Simulation summary

compound & symmetry & system & functional & remark & result & expt. \\
\hline
orthorhombic As₃Cl₃Sr₂Zr₂ & Amm2 & - & PBE & - & formation energy -1.34 eV/atom & - \\
monoclinic GaIn₃S₄ & Pm & - & r2SCAN+D3(BJ) & - & electron effective mass 0.21 m_e & - \\
HfS₄Ti & - & 2D sheet & PBEsol & doubtful & electron effective mass 0.44 m_e & - \\
monoclinic BaBi₂LaSb₂ & Cm & - & PBE & - & volume 36.0 Å³/atom & - \\
hexagonal C₂GaV & P6₃mc & - & PBE & without LO-TO splitting & highest zone-center phonon 824 cm-1 & - \\
SrAl2SnO6 & P-3m1 & - & MACE-MPA-0 (machine-learned potential) & - & lowest optical phonon at the zone centre (negative if imaginary) 89.49 cm⁻¹ & - \\
rhombohedral In₅Sn & R32 & - & r2SCAN & - & density of states within about 0.2 eV of the Fermi level 0.441 states/eV per atom & - \\
hexagonal STeW & P6̄m2 & - & PBE+D3(BJ) & - & density 9.253 g/cm³; mean distance to the nearest neighbour 2.572 Å; lattice constant a 3.313 Å; lattice constant c 12.97 Å; mean distance from the W site to its 6 nearest neighbours 2.572 Å & - \\
rhombohedral Sb₂Se₂Te & R3̄m & +3% biaxial strain in the (0001) plane & PBE+D3 & - & volume 29.6 Å³/atom & unstrained Sb2Se2Te (R3m): volume 28.79 Å³/atom (diffraction) \\
trigonal Al₂As₂GaP & P3m1 & -1.2% biaxial strain in the (0001) plane & RPBE & - & calculated smallest direct gap 1.630 eV & - \\
cubic ZnZr & Pm3̄m & - & PBEsol & - & density of states within about 0.2 eV of the Fermi level 0.278 states/eV per atom; mean Fermi velocity 3.325 10⁵ m/s & - \\
SnPtS4 & P3m1 & - & r2SCAN+D3(BJ) & - & calculated band gap 1.18 eV & - \\
monoclinic Ge₄S₂SeTe & Pm & - & rev-vdW-DF2 & doubtful & electron effective mass 0.43 m_e & - \\
Mn₂Ti Laves phase & - & -2.25% biaxial strain in the (0001) plane, other dimensions held & rSCAN & - & density of states within about 0.4 eV of the Fermi level 1.149 states/eV per atom & - \\
Na2Li2Se3S & P3m1 & - & r2SCAN+D4 & doubtful: it includes the strain energy of another functional's geometry & formation energy -0.98 eV/atom & - \\
BAs & P63/mmc & +4.5% uniaxial strain along [11-20] & rev-vdW-DF2 & without LO-TO splitting & highest zone-center phonon 787 cm-1 & unstrained BAs (zinc blende, F-43m): highest zone-centre phonon 698 cm⁻¹ (single crystal, 294 K, Raman spectroscopy) \\
Cl₃V & - & 2D sheet, -1.2% biaxial strain in its plane & PBE & - & calculated band gap 0.00 eV & - \\
orthorhombic CoMnNi₂ & Pmm2 & - & PBEsol & - & density of states within about 0.4 eV of the Fermi level 1.289 states/eV per atom; spin polarisation near the Fermi level 21.28 %; largest spin moment on one atom 2.868 μB & - \\
Al4AsPTe3 & P-6m2 & - & MACE-MPA-0 (machine-learned potential) & without LO-TO splitting & highest zone-center phonon 350 cm-1 & - \\
hexagonal N₅Ta₄V & P6̄m2 & -1.6% biaxial strain in the (0001) plane & MACE-MPA-0 (machine-learned potential) & - & energy relative to the unstrained cell 12.11 meV/atom; mean in-plane stress, positive in tension -11.69 GPa & - \\
orthorhombic LiMnO₄Rh & Imma & +2% uniaxial strain along [100] & PBEsol & - & lattice constant a 5.831 Å; lattice constant b 6.058 Å; lattice constant c 8.108 Å; density 5.306 g/cm³; mean distance to the nearest neighbour 1.932 Å; shortest distance from Mn to its first shell of neighbours 1.894 Å & - \\
orthorhombic HfO₄Sn & Cmmm & - & GLLB-SC & - & calculated band gap 4.91 eV & - \\
KBeN & Cmce & - & PBEsol & - & formation energy -0.55 eV/atom & - \\
cubic AuBr₆InK₂ & Fm3̄m & - & PBE & - & volume 33.8 Å³/atom & - \\
rhombohedral BiCrO₃ & R32 & -2% uniaxial strain along [0001] & PBE+U & - & largest spin moment on one atom 2.945 μB & unstrained BiCrO3 (C2/c): ordered moment 2.55 μB (for Cr, by neutron diffraction) \\
trigonal PtSe₆Sn₂ & P3̄m1 & on the lattice of Sn2PtS6 & PBE+D3(BJ) & - & mean distance to the nearest neighbour 2.603 Å; mean distance from the Se site to its 3 nearest neighbours 2.603 Å & - \\
cubic As₄Mg₃Ni₃ & P4̄3m & - & PBEsol & - & bulk modulus 89 GPa & - \\
hexagonal SbSn & P6̄m2 & - & MACE-MPA-0 (machine-learned potential) & - & formation energy 0.15 eV/atom & - \\
hexagonal BaMnS₃ & P6₃/mmc & spins ferromagnetic & HSE06 & - & largest spin moment on one atom 3.397 μB & - \\
trigonal Al₂AsSb & P3m1 & - & LDA+SOC & without LO-TO splitting & highest zone-center phonon 359 cm-1 & - \\
4H-S₂Sn & P6₃mc & +1.6% biaxial strain in the (0001) plane, other dimensions held & r2SCAN+D3(BJ) & - & calculated band gap 1.27 eV & unstrained S2Sn (4-layer polytype, P63mc): band gap 2.22 eV (optical absorption) \\
ZnPbCl6 & R-3 & - & MACE-MPA-0 (machine-learned potential) & - & lowest optical phonon at the zone centre (negative if imaginary) 53.78 cm⁻¹ & - \\